Formula	Space group	System	Functional	Average volume per atom [Å³/atom]	experiment
SnCd3Se2Te2	C2/m	+2% isotropic strain within the (001) plane	PET-OMAD-S (machine-learned potential)	26	-
IrSn2	Fm-3m	pressure: 4 GPa	SCAN	20	IrSn2 (Fm-3m) at ambient pressure: volume = 21.22 Å³/atom (diffraction)
VGeSi	Fdd2	-	AM05	13	-
TaCuAl10	R-3	-	rSCAN	16	-
HfTiAg	I4mm	+0.5% isotropic strain within the (100) plane	DFT-PBEsol	18	-
Mo6PtAl	Pm-3	+1.5% uniaxial strain along [110]	EAM (force field)	16	-
CdSiNSb	P3m1	-	MACE-MPA-0 (machine-learned potential)	22	-
Hf3Si4Ge7	Cm	-	PET-OMat-S (machine-learned potential)	19	-
Ca2N (dicalcium nitride)	R-3m	-	PET-MAD-S 1.6 (machine-learned potential)	24	volume = 24.02 Å³/atom (298 K, diffraction)
Ba2Bi	I4/mmm	+1% isotropic strain within the (001) plane	DFT-PBE	47	-
HoFe4P2	P42/mnm	-	DFT-PBE	13	-
InGaAlSb3	P3m1	-	DFT-PBE	32	-
AlB5P6	Amm2	-	PBE+D3	17	-
Y2TaNbO8	C2	+2.4% axial strain in the [100] direction	MACE-MPA-0 (machine-learned potential)	13	-
CoPt5GeSi5	Pm	-	DFT-r2SCAN	14	-
HfNbO4	R-3m	-	DFT-PBEsol	10	-
IrPt3Ge2Si2	Pm	-	PET-MAD-S 1.6 (machine-learned potential)	16	-
Hg2SeTe	R3m	-	DFT-r2SCAN	33	-
CdZn4Te5	I-4m2	+1% uniaxial strain along [001]	DFT (LDA)	28	-
ScNbSi2	Pmc21	-	PET-OMAD-S (machine-learned potential)	16	-
HfAg5Sn2	Pmm2	-	MACE-MPA-0 (machine-learned potential)	20	-
HgZnS2	P3m1	-1% axial strain in the [11-20] direction	Stillinger-Weber (force field)	22	-
MgZnO2	P3m1	-1.5% uniaxial strain along [11-20]	rigid-ion Morse (force field)	12	-
Ba3SrTa2O9	P63/mmc	-0.8% isotropic strain within the (10-10) plane	DFT-r2SCAN	17	unstrained Ba3SrTa2O9 (P63/mmc): volume = 16.34 Å³/atom (diffraction)